DFT results

Task: estimate the r2SCAN+rVV10 result for γ-UO2(OH)2 (NM calculation).
Answer: formation enthalpy -2.30 eV atom⁻¹
In the lab, UO2(OH)2 (γ, monoclinic, P21/c) shows a formation enthalpy of -1531.4 kJ/mol (298.15 K).

Task: estimate the r2SCAN result for Cu2SiSe3 (space group Cc, No. 9).
Answer: magnetic moment 0.00 μ_B/atom

Task: estimate the HSE06 result for BaAg4PbS4 (space group P-3m1).
Answer: calculated minimum direct energy gap 1.36 eV, density ρ 6.44 g cm⁻³ and energy relative to the most stable decomposition products 26 meV/atom

Task: estimate the HSE06 result for the lead fluoride PbF3 (space group P4_2/mcm, No. 132).
Answer: calculated electronic band gap 3.21 eV

Q: What does r2SCAN+rVV10 give for Si2O3ClF (space group Pc)?
A: The density ρ is 2.18 g cm⁻³, the energy relative to the most stable decomposition products is 24 meV/atom and the atomization energy per atom is 5.73 eV atom⁻¹.

Q: What does r2SCAN give for TlZnVO4 (space group Cc)?
A: The calculated minimum direct energy gap is 3.54 eV.

Q: What does r2SCAN+rVV10 give for the sodium gold selenide NaAuSe (space group Cmcm, No. 63) (NM calculation)?
A: The formation enthalpy is -0.67 eV atom⁻¹.

Q: What does r2SCAN+rVV10 give for Se4S4 (space group P2/c, No. 13)?
A: The mean atomic volume is 27.9 Å³/atom.

Q: What does PBE give for LiB6S3 (space group C2/m)?
A: The formation enthalpy is -0.39 eV atom⁻¹.

Task: estimate the r2SCAN+rVV10 result for the cesium calcium chloride CsCaCl3 (space group Cmcm, No. 63).
Answer: formation enthalpy -2.66 eV atom⁻¹

Q: What does r2SCAN give for the strontium calcium copper nitride SrCaCu2N2 (space group P-4m2, No. 115)?
A: The calculated electronic band gap is 0.14 eV.

Q: What does PBE give for the magnesium manganese oxide MgMn3O4 (space group P-4m2, No. 115)?
A: The magnetic moment is 0.00 μ_B/atom.

Q: What does r2SCAN+D4 give for NH4PCl4 (space group P1, No. 1)?
A: The mean atomic volume is 18.5 Å³/atom.

Task: estimate the G0W0 with the Bethe-Salpeter equation (from r2SCAN) result for fergusonite YNbO4 (space group C2/c) (remark: estimated for the indirect exciton, with the direct one at 4.87 eV).
Answer: calculated Eg^opt (G0W0+BSE) 4.74 eV
As measured, it has an optical gap of 4.4 eV (at an unstated temperature, from Tauc plots of transmittance, on a single crystal).

Task: estimate the optB86b-vdW result for beta-GaO(OH) (space group Pmn21).
Answer: mean atomic volume 8.1 Å³/atom
In the lab, GaO(OH) (Pnma) shows a volume of 8.19 Å³/atom (diffraction).

Task: estimate the r2SCAN+rVV10 result for the manganese copper phosphide MnCuP (space group P4_2/mmc, No. 131).
Answer: maximum local magnetic moment 3.55 μB, μ0M 0.00 T and FM stabilisation energy against the most favourable competing order -264 meV per magnetic atom

Q: What does r2SCAN give for Ti3InN (space group Cmcm)?
A: The magnetic moment is 0.00 μ_B/atom.

Task: estimate the r2SCAN result for Pd6Si2B (space group P-62m, No. 189).
Answer: density ρ 9.88 g cm⁻³, energy relative to the most stable decomposition products 57 meV/atom, atomization energy per atom 4.95 eV atom⁻¹ and N(EF) 0.33 per eV per atom

Task: estimate the r2SCAN result for Li4SrEuPb2 (space group R-3m).
Answer: formation enthalpy -0.50 eV atom⁻¹

Task: estimate the r2SCAN result for Cs2MnTe3O12 (space group R-3m, No. 166).
Answer: magnetic moment 0.00 μ_B/atom

Q: What does HSE06 give for CuIn3As2Se2 (space group Pm, No. 6)?
A: The calculated electronic band gap is 0.37 eV.

Q: What does PBE give for the lithium gadolinium palladium germanide LiGdPdGe (space group F-43m, No. 216)?
A: The maximum local magnetic moment is 6.98 μB, the μ0M is 0.00 T and the FM stabilisation energy against the most favourable competing order is -5 meV per magnetic atom.

Task: estimate the r2SCAN result for the Eu-Ni-Ga-Al compound EuNiGaAl3 (space group Cmcm, No. 63).
Answer: modulus of elasticity in shear 61.3 GPa and E 146 GPa

Task: estimate the r2SCAN+U result for the zinc nickel oxide Zn3Ni4O8 (space group R-3m, No. 166).
Answer: maximum local magnetic moment 1.69 μB, μ0M 0.00 T and FM stabilisation energy against the most favourable competing order -8 meV per magnetic atom

Task: estimate the PBEsol, harmonic result for PbTh2O4F2 (space group P-3m1, No. 164).
Answer: lowest Γ-point optical phonon frequency (PBEsol, negative if imaginary) 38 cm⁻¹, ω_max(Γ) (PBEsol, no NAC) 566 cm⁻¹, minimum phonon wavenumber over wave vectors that double the unit cell (DFT-PBEsol, negative when imaginary) 16 cm⁻¹, largest imaginary phonon frequency from PBEsol (shown as negative, 0 if none) 0 cm⁻¹, maximum phonon frequency (PBEsol) 577 cm⁻¹ and average phonon frequency (PBEsol) 255 cm⁻¹

Q: What does HSE06 give for the samarium gallium oxide Sm3GaO6 (space group Cmc2_1, No. 36)?
A: The formation enthalpy is -3.21 eV atom⁻¹.

Task: estimate the HSEsol result for the silver palladium bromide Ag2PdBr6 (space group C2/m, No. 12).
Answer: energy relative to the most stable decomposition products 19 meV/atom

Q: What does r2SCAN give for the lutetium thorium cobalt boride LuThCo8B2 (space group Cmmm, No. 65)?
A: The formation enthalpy is -0.23 eV atom⁻¹.

Task: estimate the r2SCAN+rVV10 result for the yttrium bismuth thorium selenide Y3BiThSe5 (space group Cmmm, No. 65).
Answer: density ρ 5.90 g cm⁻³, energy relative to the most stable decomposition products 294 meV/atom and atomization energy per atom 5.19 eV atom⁻¹

Q: What does r2SCAN+rVV10 give for the tin sulfide SnS4 (space group P-1, No. 2)?
A: The mean atomic volume is 24.7 Å³/atom.

Task: estimate the r2SCAN result for Na3UF8 (space group I4/mmm).
Answer: formation enthalpy -3.46 eV atom⁻¹

Q: What does r2SCAN give for Li4BrF3 (space group P-62c, No. 190)?
A: The formation enthalpy is -2.74 eV atom⁻¹.